formula, symmetry, case, method, remark, magnetic moment [μB per atom], measured
LaCoAsO, P4/nmm, pressure: 4 GPa, hybrid DFT (HSE06), -, 0.18, "LaCoAsO (tetragonal ZrCuSiAs-type layered oxypnictide, P4/nmm) at ambient pressure: saturation moment per atom = 0.07 μB (powder, magnetization)"
Cs2LiOs2O6, R-3, -, DFT (PBE), -, 0.05, -
PtNi5, Cmmm, "+2% [001] uniaxial strain, lateral dimensions fixed", BLYP, -, 0.61, -
spinel nickel(II) chromite, Fd-3m, uniaxial strain ε = -0.75% along [001], BLYP, -, 0.57, "unstrained NiCr2O4 (spinel, Fd-3m): saturation moment per atom = 0.043 μB"
MnCuB8, C2/m, -, DFT (PBE), -, 0.05, -
Mn3Ga, Pm-3n, +1% uniaxial strain along [111], DFT (r2SCAN), -, 2.89, "unstrained Mn3Ga (tetragonal D0_22, I4/mmm): saturation moment per atom = 0.25 μB (approximate value)"
lead ferrotantalate, Pmm2, "(010) biaxial strain, ε = -2%", DFT (PBEsol), not the ground state, 0.40, -
Cs2Ni3PbF12, R-3m, -, PBE+U, -, 0.11, -
LiLaRu2O6, P4/mmm, pressure: 20 GPa, SCAN, doubtful, 0.40, -
FeCoPtNi, Pmmm, pressure: 4.5 GPa, DFT (PBE), -, 1.37, "Fe0.25Co0.25Ni0.25Pt0.25 (alloy, Fm-3m) at ambient pressure: saturation moment per atom = 1.456 μB (50 K, isothermal magnetization curve)"
PdNi3, Fm-3m, pressure: 6 GPa, DFT (PBE), -, 0.52, "Ni0.75Pd0.25 (alloy, Fm-3m) at ambient pressure: saturation moment per atom = 0.59 μB"
Sr2TiRuO6, P4/mmm, +1.5% [100]/[001] shear strain, DFT (PBE), -, 0.07, -